First-principles data

formula, space group, case, measured, functional, theoretical band gap [eV]
WTiO4, Pmn21, under an applied pressure of 2 GPa, -, LAK, 0.0
IrCo2, Immm, +4.5% (010) biaxial strain, -, WC, 0.0
Sc5RuN6, P-3m1, -, -, r2SCAN, 0.0
Sb2Se2Te, -, "sheet, +3% in-plane biaxial strain", -, PBE, 0.4
V5C2N3, R-3m, lattice parameters set to Nb5C2N3 values, -, PBEsol, 0.0
Ga4PNSb2, I-4, -, -, HSE06@PBE, 1.0
Sb2Te3, R-3m, -, "band gap 0.3 eV (tetradymite, 298 K)", r2SCAN+D4, 0.3
anatase-type zirconia, -, -1% (110) biaxial strain, unstrained ZrO2 (P21/c): band gap 5.5 eV, HSE06, 5.5
ordered In0.5Al0.5P0.5As0.5, Pm, -, -, PBE, 1.0
ordered Hf0.5Zr0.5, P-6m2, under an applied pressure of 4.5 GPa, -, LDA, 0.0
CuScSn2O6, R3, on the lattice of CuAlSn2O6, -, HSE06, 1.7
Y2GeSiO7, Cm, -, -, HSEsol, 6.2
KZnP, P63/mmc, +1% (0001) biaxial strain, -, HSE06@PBE, 1.6
KNiPS4, P42/mnm, +2% biaxial strain in the (001) plane, -, r2SCAN, 1.2
GaS, -, "sheet, on the lattice of GaSe", -, PBE+D3, 1.4
Cu3Au-type PdAu3, -, -, -, r2SCAN+rVV10, 0.0
ScMn6Sn3Si3, P-6m2, -1.2% (0001) biaxial strain, -, PBEsol, 0.0
FeCoNi2, Pmmm, -3% biaxial strain in the (001) plane, -, PBEsol, 0.0
Mn2Te3, R-3c, -, -, HSE06, 0.0
ordered TiSe0.5S0.5, Imm2, -, -, r2SCAN+SOC, 0.0
ordered CuIn0.5Ga0.5O2, P-3m1, -, -, LDA, 0.4
Li6CoPb2, P-62m, -, -, PBE, 0.0
Ba2LaAg5Te6, C2/m, -, -, PBE, 0.8
Co3PdSi4, R3, "(10-10) biaxial strain, ε∥ = +2%, ε⊥ = 0", -, PBEsol, 0.0